Computed values

| Formula | Space group | System | lab value | Functional | Remark | Result |
|---|---|---|---|---|---|---|
| Ga₂S₂Te | I4₁md | - | - | r2SCAN | - | ΔH_f -0.7 eV per atom |
| Ru₃PtAl₄ | Pmmm | - | - | r2SCAN | - | ρ(300 K) 9 μΩ cm |
| Ti4InO2S | P-6m2 | on the lattice of Ti4InN2S | - | PBEsol+DMFT | - | calculated band-gap energy 0.0 eV |
| Ti₂HfRh₃ | P4/mmm | - | - | PBEsol | - | K_0 203 GPa |
| CsLiTe | P-6m2 | - | - | r2SCAN | doubtful | hole conductivity effective mass (directional harmonic mean) 0.913 mₑ |
| Ta₃W₅ | Pmm2 | - | - | PBEsol | - | minimum optical phonon frequency ω_min at the Γ point (imaginary modes negative) 104.4 cm^-1; electron-phonon coupling constant λ 0.650; electronic mean free path ℓ at 300 K 3.318 nm |
| Ca₄Po₃Te | Pm-3m | +3.6% biaxial strain in the (001) plane | - | r2SCAN | - | minimum optical phonon frequency ω_min at the Γ point (imaginary modes negative) 41.92 cm^-1; average high-frequency dielectric constant 6.401; directionally averaged long-wavelength refractive index 2.530 |
| Mn₂OsAl₃ | P4/mmm | - | - | HSE06 | doubtful | K_0 119 GPa |
| CdTiBr6 | R-3 | - | - | r2SCAN+rVV10 | - | ΔH_f -1.4 eV per atom |
| In₃Al₂Sb₂As₃ | R3m | +1% uniaxial strain along [1-100] | - | r2SCAN0+SOC | - | calculated direct gap E_g,dir 0.850 eV; strain energy per atom 0.814 meV atom⁻¹; uniaxial stress (tension positive) 0.919 GPa |
| Ca₃MgAs₂N₆ | P1 | - | - | r2SCAN | - | cell volume per atom 14 Å3/atom |
| HfTi3Si2C6 | P3m1 | +0.75% biaxial strain in the (0001) plane | - | PET-OMat-S (machine-learned potential) | - | cell volume per atom 13 Å3/atom |
| Mo₃Ni₂ | C2/m | - | - | PET-OMat-S (machine-learned potential) | - | K_0 231 GPa |
| CdZn₅S₄Se₂ | P3m1 | - | - | r2SCAN | - | hole conductivity effective mass (directional harmonic mean) 0.493 mₑ |
| GaB₂P₃ | P3m1 | - | - | PBEsol | - | ΔH_f -0.2 eV per atom |
| WPt3 | P63/mmc | - | - | r2SCAN | - | density ρ 20.90 g/cm^3; mean nearest-neighbour distance 2.699 Å; length of lattice vector a 5.525 Å; c 4.623 Å; mean Pt-site bond distance (CN = 12) 2.790 Å |
| NiSi2 | Fm-3m | - | plasma energy = 4.6 eV | r2SCAN+rVV10 | - | D(E) averaged from about 0.2 eV below to about 0.2 eV above E_F 0.274 states/eV per atom; average Fermi velocity 6.595 10⁵ m/s; direction-averaged Drude plasma frequency 5.317 eV; ρ_0λ averaged over transport directions 13.91 10⁻¹⁶ Ω m² |
| Sr₂MgP₂ | Cmc2₁ | - | - | r2SCAN | - | ΔH_f -1.2 eV per atom |
| NiCu₂Zn | Fm-3m | - | - | r2SCAN | - | D(E) averaged from about 0.2 eV below to about 0.2 eV above E_F 0.416 states/eV per atom; average Fermi velocity 7.656 10⁵ m/s; direction-averaged Drude plasma frequency 7.632 eV; ρ_0λ averaged over transport directions 6.689 10⁻¹⁶ Ω m² |
| Cs₄AgAuPAs | Cm | - | - | MS1 | doubtful | m_e* 0.43 mₑ |
| LiRh₂Sn | Fm-3m | - | - | PET-OMat-S (machine-learned potential) | - | ΔH_f -0.6 eV per atom |
| TaNbMo₆ | P4/mmm | +2% biaxial strain in the (100) plane | - | HSE06 | - | minimum optical phonon frequency ω_min at the Γ point (imaginary modes negative) 115.8 cm^-1 |
| BaPdN | P4₂/mmc | - | - | MACE-MPA-0 (machine-learned potential) | without LO-TO splitting | highest optical phonon frequency at Γ 539 cm^-1 |
| CaYPt₂ | C2 | - | - | PBEsol | - | calculated band-gap energy 0.0 eV |